At the PET-MAD-S 1.6 (machine-learned potential) level, PbGeSi$_4$ in Imm2 shows an arithmetic mean of the Voigt and Reuss shear moduli of 39.59 GPa and an E$_{VRH}$ of 99.74 GPa. According to SevenNet-0 (machine-learned potential), Mg$_3$Zr$_2$O$_7$ in Cmc2$_1$ has an arithmetic mean of the Voigt and Reuss shear moduli of 69.50 GPa, an E$_{VRH}$ of 178.1 GPa, a Poisson's ratio (Voigt–Reuss–Hill average) of 0.281, a longitudinal sound speed in the polycrystalline material of 7.261 km s⁻¹, a transverse sound velocity v$_t$ of the polycrystalline aggregate of 4.006 km s⁻¹ and an elastic-constant Debye temperature T$_D$ of 584.8 K. At the DFT-LDA level, ScGaO3 in R-3 shows an arithmetic mean of the Voigt and Reuss shear moduli of 87.16 GPa, an E$_{VRH}$ of 230.7 GPa, a stiffness matrix element C11 of 364.3 GPa, a stiffness matrix element C12 of 190.3 GPa and a stiffness matrix element C13 of 139.4 GPa. Measurements on HgTe (F-43m) find a shear modulus of 14.6 GPa (290 K, Hill average from single-crystal stiffnesses) and a Young's modulus of 39.4 GPa (290 K, Hill average from single-crystal stiffnesses). According to optB88-vdW, cinnabar mercury telluride has an arithmetic mean of the Voigt and Reuss shear moduli of 11.57 GPa, an E$_{VRH}$ of 29.70 GPa, a stiffness matrix element C11 of 36.05 GPa, a stiffness matrix element C12 of 10.31 GPa, a stiffness matrix element C13 of 18.28 GPa and a stiffness matrix element C33 of 44.15 GPa. At the GGA-PBE level, Cs$_2$FI in R$\bar{3}$m shows an arithmetic mean of the Voigt and Reuss shear moduli of 4.27 GPa, an E$_{VRH}$ of 11.46 GPa, a stiffness matrix element C11 of 15.03 GPa, a stiffness matrix element C12 of 11.01 GPa and a stiffness matrix element C13 of 9.08 GPa. According to DFT-LDA, Ta$_2$VN$_3$ in R32 has an arithmetic mean of the Voigt and Reuss shear moduli of 257.2 GPa, an E$_{VRH}$ of 628.5 GPa, a stiffness matrix element C11 of 670.2 GPa, a stiffness matrix element C12 of 235.6 GPa, a stiffness matrix element C13 of 170.2 GPa and a stiffness matrix element C33 of 910.1 GPa. In experiments on InSb (F-43m), the shear modulus is 22.1 GPa (isotropic average of measured elastic constants). In experiments on InSb (zincblende, F-43m), the Young's modulus is 61.9 GPa (isotropic polycrystal average). At the r²SCAN level, wurtzite indium antimonide shows an arithmetic mean of the Voigt and Reuss shear moduli of 21.50 GPa, an E$_{VRH}$ of 55.12 GPa, a stiffness matrix element C11 of 74.55 GPa, a stiffness matrix element C12 of 31.00 GPa, a stiffness matrix element C13 of 20.20 GPa and a stiffness matrix element C33 of 86.63 GPa. According to MACE-MPA-0 (machine-learned potential), Sr$_2$TiMnO$_6$ in P4/mmm has an arithmetic mean of the Voigt and Reuss shear moduli of 93.13 GPa, an E$_{VRH}$ of 229.5 GPa, a stiffness matrix element C11 of 270.9 GPa, a stiffness matrix element C12 of 83.37 GPa, a stiffness matrix element C13 of 80.90 GPa and a stiffness matrix element C33 of 253.6 GPa. According to PET-OMat-S (machine-learned potential), Ag$_2$NiSn in Pm has an arithmetic mean of the Voigt and Reuss shear moduli of 19.86 GPa and an E$_{VRH}$ of 55.17 GPa. According to PET-OMat-S (machine-learned potential), GaAlP2 in R3m has an arithmetic mean of the Voigt and Reuss shear moduli of 48.60 GPa, an E$_{VRH}$ of 120.8 GPa, a stiffness matrix element C11 of 151.8 GPa, a stiffness matrix element C12 of 46.35 GPa, a stiffness matrix element C13 of 37.07 GPa and a stiffness matrix element C33 of 160.8 GPa. According to r²SCAN, ordered Mg$_2$Si$_{0.5}$Ge$_{0.5}$ in P4/mmm has an arithmetic mean of the Voigt and Reuss shear moduli of 50.52 GPa, an E$_{VRH}$ of 117.4 GPa, a stiffness matrix element C11 of 125.2 GPa, a stiffness matrix element C12 of 24.99 GPa and a stiffness matrix element C13 of 23.22 GPa. According to PET-OMat-S (machine-learned potential), Pb2SiGe3 in Cm has an arithmetic mean of the Voigt and Reuss shear moduli of 24.80 GPa and an E$_{VRH}$ of 62.66 GPa. According to GGA-PBE, In$_3$As$_2$Sb in P3m1 (remark: doubtful) has an arithmetic mean of the Voigt and Reuss shear moduli of 20.34 GPa, an E$_{VRH}$ of 52.83 GPa, a stiffness matrix element C11 of 72.63 GPa, a stiffness matrix element C12 of 33.80 GPa, a stiffness matrix element C13 of 23.77 GPa and a stiffness matrix element C33 of 85.10 GPa. At the MACE-MPA-0 (machine-learned potential) level, L12 AuNi$_3$ shows an arithmetic mean of the Voigt and Reuss shear moduli of 75.77 GPa, an E$_{VRH}$ of 198.4 GPa, a stiffness matrix element C11 of 234.2 GPa, a stiffness matrix element C12 of 142.8 GPa, a stiffness matrix element C44 of 106.3 GPa and a Poisson's ratio (Voigt–Reuss–Hill average) of 0.309. At the PET-OMat-S (machine-learned potential) level, FePd$_3$Cu$_3$Al in P$\bar{4}$m2 shows an arithmetic mean of the Voigt and Reuss shear moduli of 53.30 GPa, an E$_{VRH}$ of 142.9 GPa, a stiffness matrix element C11 of 189.8 GPa, a stiffness matrix element C12 of 135.9 GPa, a stiffness matrix element C13 of 124.3 GPa and a stiffness matrix element C33 of 194.4 GPa. According to MACE-MPA-0 (machine-learned potential), MoSiC$_2$ in P$\bar{4}$m2 has an arithmetic mean of the Voigt and Reuss shear moduli of 68.87 GPa, an E$_{VRH}$ of 179.7 GPa, a stiffness matrix element C11 of 282.9 GPa, a stiffness matrix element C12 of 45.44 GPa, a stiffness matrix element C13 of 111.6 GPa and a stiffness matrix element C33 of 290.9 GPa. When Se (amorphous) is measured, the Young's modulus is 10 GPa. When Se (gray, P3121) is measured, the shear modulus is 6.46 GPa. According to RPBE+D3, Se (selenium) in P3$_1$21 (remark: doubtful: it relaxed to a cell whose proportions differ from the given one's by over 8%) has an arithmetic mean of the Voigt and Reuss shear moduli of 9.51 GPa, an E$_{VRH}$ of 23.45 GPa, a stiffness matrix element C11 of 15.59 GPa, a stiffness matrix element C12 of 4.20 GPa and a stiffness matrix element C13 of 15.27 GPa. At the MACE-MPA-0 (machine-learned potential) level, ordered Zr$_{0.2}$Hf$_{0.8}$N in R$\bar{3}$m shows an arithmetic mean of the Voigt and Reuss shear moduli of 128.5 GPa, an E$_{VRH}$ of 332.9 GPa, a stiffness matrix element C11 of 438.7 GPa, a stiffness matrix element C12 of 181.2 GPa, a stiffness matrix element C13 of 199.7 GPa and a stiffness matrix element C33 of 404.8 GPa. At the GGA-PBEsol level, Rb2LiInCl6 in P4/mmm (on the lattice of Cs2LiInCl6) shows an arithmetic mean of the Voigt and Reuss shear moduli of 9.46 GPa, an E$_{VRH}$ of 24.14 GPa, a stiffness matrix element C11 of 52.31 GPa, a stiffness matrix element C12 of 11.37 GPa and a stiffness matrix element C13 of 7.98 GPa. At the PET-OMat-S (machine-learned potential) level, TaAs (tantalum arsenide) in I4$_1$md shows an arithmetic mean of the Voigt and Reuss shear moduli of 94.70 GPa, an E$_{VRH}$ of 240.7 GPa, a stiffness matrix element C11 of 278.7 GPa, a stiffness matrix element C12 of 155.9 GPa, a stiffness matrix element C13 of 118.6 GPa and a stiffness matrix element C33 of 242.3 GPa. According to PET-MAD-S 1.6 (machine-learned potential), In$_3$PAs$_2$ in P3m1 has an arithmetic mean of the Voigt and Reuss shear moduli of 25.65 GPa, an E$_{VRH}$ of 67.15 GPa, a stiffness matrix element C11 of 98.86 GPa, a stiffness matrix element C12 of 41.38 GPa, a stiffness matrix element C13 of 35.09 GPa and a stiffness matrix element C33 of 107.0 GPa. According to PET-MAD-S 1.6 (machine-learned potential), Ru$_4$Pb$_3$Si in R3 has an arithmetic mean of the Voigt and Reuss shear moduli of 41.88 GPa, an E$_{VRH}$ of 111.9 GPa, a stiffness matrix element C11 of 179.0 GPa, a stiffness matrix element C12 of 99.19 GPa, a stiffness matrix element C13 of 60.27 GPa and a stiffness matrix element C33 of 225.1 GPa. At the SevenNet-0 (machine-learned potential) level, CaAgAs in P6$_3$/mmc shows an arithmetic mean of the Voigt and Reuss shear moduli of 19.73 GPa, an E$_{VRH}$ of 52.91 GPa, a stiffness matrix element C11 of 105.6 GPa, a stiffness matrix element C12 of 71.80 GPa, a stiffness matrix element C13 of 32.15 GPa and a stiffness matrix element C33 of 59.53 GPa. At the MACE-MPA-0 (machine-learned potential) level, Sn6S5Se in P-3m1 shows an arithmetic mean of the Voigt and Reuss shear moduli of 20.47 GPa, an E$_{VRH}$ of 54.69 GPa, a stiffness matrix element C11 of 81.41 GPa, a stiffness matrix element C12 of 37.10 GPa, a stiffness matrix element C13 of 47.81 GPa and a stiffness matrix element C33 of 71.64 GPa. According to PET-OMat-S (machine-learned potential), Zn$_4$SnGeSi$_2$N$_8$ in P1 has an arithmetic mean of the Voigt and Reuss shear moduli of 92.55 GPa, an E$_{VRH}$ of 233.1 GPa, a Poisson's ratio (Voigt–Reuss–Hill average) of 0.259, a longitudinal sound speed in the polycrystalline material of 7.175 km s⁻¹, a transverse sound velocity v$_t$ of the polycrystalline aggregate of 4.090 km s⁻¹ and an elastic-constant Debye temperature T$_D$ of 597.0 K. Experimentally, Ag (Fm-3m) has a shear modulus of 28 GPa (approximate), a Young's modulus of 76 GPa (fcc, 293 K), a C11 of 124 GPa (single crystal, 300 K), a C12 of 92 GPa (cubic, 298 K) and a C44 of 45.3 GPa (single crystal, 298 K). According to PET-OMat-S (machine-learned potential), Ag (silver) in Fm$\bar{3}$m has an arithmetic mean of the Voigt and Reuss shear moduli of 21.85 GPa, an E$_{VRH}$ of 60.51 GPa, a stiffness matrix element C11 of 102.4 GPa, a stiffness matrix element C12 of 79.86 GPa and a stiffness matrix element C44 of 33.95 GPa. At the PBE+D3(BJ) level, CdHgSTe in P3m1 (remark: doubtful) shows an arithmetic mean of the Voigt and Reuss shear moduli of 9.67 GPa, an E$_{VRH}$ of 27.06 GPa, a stiffness matrix element C11 of 57.50 GPa, a stiffness matrix element C12 of 41.36 GPa, a stiffness matrix element C13 of 32.56 GPa and a stiffness matrix element C33 of 78.81 GPa. According to r²SCAN, LaSc$_2$N$_3$ in P$\bar{3}$m1 has an arithmetic mean of the Voigt and Reuss shear moduli of 109.2 GPa, an E$_{VRH}$ of 269.8 GPa, a stiffness matrix element C11 of 295.1 GPa, a stiffness matrix element C12 of 99.71 GPa and a stiffness matrix element C13 of 92.68 GPa. At the PET-OMat-S (machine-learned potential) level, InAl$_2$P$_2$As in I$\bar{4}$m2 shows an arithmetic mean of the Voigt and Reuss shear moduli of 38.31 GPa, an E$_{VRH}$ of 97.10 GPa, a stiffness matrix element C11 of 128.9 GPa, a stiffness matrix element C12 of 28.59 GPa, a stiffness matrix element C13 of 52.07 GPa and a stiffness matrix element C33 of 102.3 GPa. According to DFT-LDA, SnGeBi$_2$Te$_5$ in R3m has an arithmetic mean of the Voigt and Reuss shear moduli of 16.99 GPa, an E$_{VRH}$ of 44.19 GPa, a stiffness matrix element C11 of 69.44 GPa, a stiffness matrix element C12 of 26.51 GPa, a stiffness matrix element C13 of 23.39 GPa and a stiffness matrix element C33 of 51.36 GPa. According to PET-OMat-S (machine-learned potential), BaSi2 in P4332 has an arithmetic mean of the Voigt and Reuss shear moduli of 22.91 GPa, an E$_{VRH}$ of 59.70 GPa, a stiffness matrix element C11 of 71.08 GPa, a stiffness matrix element C12 of 40.26 GPa, a stiffness matrix element C44 of 29.88 GPa and a Poisson's ratio (Voigt–Reuss–Hill average) of 0.303. Experiment gives CdSe (F-43m) a Young's modulus of 53 GPa (film, on GaSb (211)B substrate, nanoindentation). Experiment gives CdSe (P63mc) a shear modulus of 15 GPa (polycrystal, 298 K). According to DFT-LDA, cubic cadmium selenide in F$\bar{4}$3m has an arithmetic mean of the Voigt and Reuss shear moduli of 13.38 GPa, an E$_{VRH}$ of 37.32 GPa, a stiffness matrix element C11 of 68.08 GPa, a stiffness matrix element C12 of 54.44 GPa and a stiffness matrix element C44 of 20.97 GPa.